DFT results

## BaSrPt₂Ge₆ (#38)
PET-OMAD-S (machine-learned potential) results
atomic volume: 20.7 Å³/atom

## KAuCl₄ (potassium tetrachloroaurate) (#14)
PET-OMAD-S+D3(BJ) (machine-learned potential) results
atomic volume: 25.4 Å³/atom
observed: volume = 27.61 Å³/atom (diffraction)

## La₂CdPtO₆ (#148), -2.4% [11̄00] uniaxial strain
r²SCAN results
atomic volume: 13.8 Å³/atom

## Fe₃Cu₄ (#146), (101̄0)-plane biaxial strain: +1.5%
GGA-PBEsol results
atomic volume: 11.4 Å³/atom

## Na₃BrI₂ (#44)
r²SCAN results
atomic volume: 40.9 Å³/atom

## delafossite copper indium oxide, -1.5% [11̄00] uniaxial strain
DFT-LDA results
atomic volume: 13.3 Å³/atom
observed: unstrained CuInO2 (R-3m): volume = 13.60 Å³/atom (diffraction)

## Ba₂SrSn₂O₇ (#139), under 10 GPa pressure
SevenNet-l3i5 (machine-learned potential) results
atomic volume: 14.6 Å³/atom

## In₃Ga₃PAs₅ (#146), +0.5% [0001] uniaxial strain
MACE-MPA-0 (machine-learned potential) results
atomic volume: 26.4 Å³/atom

## In₂TeS₄ (#12)
rev-vdW-DF2 results
atomic volume: 25.8 Å³/atom

## Nb₂AlN (#194), (101̄0)-plane biaxial strain: +1.2%
r²SCAN results
atomic volume: 14.1 Å³/atom

## Sr₂InBiO₂Te₃ (#8)
GGA-PBEsol results
atomic volume: 26.9 Å³/atom

## Ta₃NbRu₂ (#2)
GGA-PBEsol results
atomic volume: 16.2 Å³/atom